Computed values

Crystal  Space group  Case  Method  Result  observed
dibismuth tritelluride  R3̄m  -  SevenNet-l3i5+D3(BJ) (machine-learned potential)  mean atomic volume 33.6 Å3/atom  volume = 33.95 Å³/atom (diffraction)
1T-HfSe2  P-3m1  -0.75% biaxial strain in the (0001) plane  GW (G0W0 from LDA)  calculated bandgap 0.63 eV  unstrained HfSe2 (P-3m1): band gap = 1.1 eV
magnesium cadmium oxide (Mg₂Cd₃O₅)  Imm2  on the lattice of Mg2Zn3O5  r2SCAN  average nearest-neighbour interatomic distance 1.921 Å; avg. NN distance at the Cd site (4 neighbors) 2.080 Å  -
barium calcium hafnium oxide (BaCaHf₂O₆)  Amm2  -  PBEsol+U  m_e* 0.70 m_0  -
Th-Pb compound ThPb  I4₁/amd  -  r2SCAN  calculated bandgap 0.00 eV  -
ruthenium iridium oxide (Ru₃IrO₈)  C2/m  -0.75% biaxial strain in the (001) plane  MACE-MPA-0 (machine-learned potential)  mean atomic volume 11.0 Å3/atom  -
AlAsIn₂P₂  Imm2  -  PBEsol  hole eff. mass (directional harmonic avg.) 0.173 m_0  -
strontium iron manganese oxide (SrFe₂Mn₂O₈)  R3̄  -  r2SCAN  net magnetization 0.00 μB per atom  -
cesium rubidium cobalt fluoride (Cs₂RbCo₃F₉)  P6₃/mmc  -  PBE+U  mean atomic volume 16.1 Å3/atom  -
LaO₂STi  P4/mmm  at 12 GPa  PBE  mean atomic volume 14.2 Å3/atom  -
tantalum niobium germanide (Ta₂NbGe₆)  C222  -  MACE-MPA-0 (machine-learned potential)  heat of formation -0.28 eV atom⁻¹  -
niobium molybdenum oxide (Nb₃MoO₈)  C222  -0.75% uniaxial strain along [001]  PBEsol  longest O bond length in the first coordination shell 2.171 Å; mean ε_trans 0.265 %  -
boron nitride  P6₃/mmc  -  rVV10  calculated direct gap E_g,dir 3.614 eV  BN (hexagonal (h-BN), P63/mmc): smallest direct gap = 6.4 eV (film, 300 K, photocurrent spectroscopy)
Ge5SiN8  I-4  +2% biaxial strain in the (001) plane, other dimensions held  r2SCAN  calculated bandgap 2.30 eV  -
elemental magnesium  R3̄m  -  r2SCAN  mean atomic volume 22.5 Å3/atom  Mg (P63/mmc): volume = 23.79 Å³/atom (diffraction)
chalcopyrite beryllium silicon nitride  I4̄2d  -1.2% uniaxial strain along [001]  PBE  total (electronic + ionic) dielectric constant 8.6  -
tungsten molybdenum nitride (WMoN₂)  P6₃/mmc  +2% uniaxial strain along [1-100]  PBEsol  calculated bandgap 0.00 eV  -
YBiAl2O6  I-42m  -  PBE  frequency of the lowest Γ-point optical mode (negative values denote imaginary frequencies) -155.9 cm^-1  -
indium aluminum oxide (InAlO₃)  R3  +0.75% biaxial strain in the (0001) plane  LDA  mean atomic volume 10.7 Å3/atom  -
potassium scandium hafnium oxide (KScHf₂O₆)  Amm2  -  PBEsol  mean atomic volume 13.5 Å3/atom  -
indium gallium aluminum oxide (In₂GaAlO₆)  Cm  -  PBEsol  calculated bandgap 1.73 eV  -
Bi2FeAlO6  R3  +2.25% shear strain between [0001] and [11-20]  PET-OMat-S (machine-learned potential)  E_strained − E_unstrained 0.957 meV per atom; stress in shear 1.112 GPa  -
AgCu4NiSn2  R3m  at 4 GPa  WC  DOS within ~0.2 eV of E_F 0.303 states/eV per atom  -
ScAgHf2O6  I-42m  -  PBEsol  mean atomic volume 12.1 Å3/atom  -